ZnLi2TeSe (space group R3m, rhombohedral) was studied in DFT-r2SCAN, where its volume equals 23.0 Å^3/atom.
Within DFT-r2SCAN, VTiLaO6 (space group Cm, monoclinic) is found to have a volume of 13.1 Å^3/atom.
SnInTe (space group R-3m, rhombohedral) was studied in vdW-DF3-opt2, where its volume equals 36.3 Å^3/atom.
Within DFT-r2SCAN, Dy2O2Se (space group P-3m1, trigonal) is found to have a volume of 17.2 Å^3/atom.
Within r²SCAN+rVV10, Ac2RaTe3S3 (space group P2_1/m, monoclinic) is found to have a volume of 30.5 Å^3/atom.
Within r²SCAN+rVV10, GaSr2H7 (space group P4_2/m, tetragonal) is found to have a volume of 12.9 Å^3/atom.
NbGeSb (space group P4/nmm, tetragonal) was studied in DFT-r2SCAN, where its volume equals 19.1 Å^3/atom.
SrThO3 (space group Pm-3m) was studied in r²SCAN+rVV10, where its volume equals 18.6 Å^3/atom.
Within PBE+D3, SbBr2Cl (space group Cc, monoclinic) is found to have a volume of 32.9 Å^3/atom.
Zn2LuKGe2 (space group P-3m1, trigonal) was studied in DFT-r2SCAN, where its volume equals 23.1 Å^3/atom.
Within DFT-r2SCAN, TaLaRa2O6 (space group C2/m, monoclinic) is found to have a volume of 16.8 Å^3/atom.
Within DFT-HSE06, LiSbS2 (space group Pmn2_1, orthorhombic) is found to have a volume of 24.1 Å^3/atom.
Within r²SCAN+U, NiLiRbF6 (space group F-43m, cubic) is found to have a volume of 13.7 Å^3/atom.
Within DFT-r2SCAN, TmPb2SbO6 (space group C2/c, monoclinic) is found to have a volume of 14.1 Å^3/atom.
Within r²SCAN+rVV10, ZnYLiPo3 (space group Cmc2_1, orthorhombic) is found to have a volume of 32.6 Å^3/atom.
CuCo3O4 (space group C2/m) was studied in r²SCAN+U, where its volume equals 9.7 Å^3/atom.
Within DFT-r2SCAN, RhAlO3 (space group R3c, rhombohedral) is found to have a volume of 9.6 Å^3/atom.
As measured, VNaO3 (Cc) has a volume of 13.74 Å³/atom (diffraction). Within DFT-r2SCAN, VNaO3 (space group R3m, rhombohedral) is found to have a volume of 10.9 Å^3/atom.
NaNbN2 (space group R-3m) was studied in DFT-HSE06, where its volume equals 11.8 Å^3/atom.
Within DFT-r2SCAN, Al11Mn2W2 (space group P-1, triclinic) is found to have a volume of 14.8 Å^3/atom.
RuLi2Si (space group F-43m, cubic) was studied in DFT-r2SCAN, where its volume equals 12.1 Å^3/atom.
Within DFT-r2SCAN, Pb2TlMgY2 (space group Immm, orthorhombic) is found to have a volume of 27.3 Å^3/atom.
Within r²SCAN+rVV10, Mg2Ba2LiSb3 (space group P6_3/mmc, hexagonal) is found to have a volume of 31.9 Å^3/atom.
ZnNa2I4 (space group I-42m, tetragonal) was studied in r²SCAN+rVV10, where its volume equals 42.3 Å^3/atom.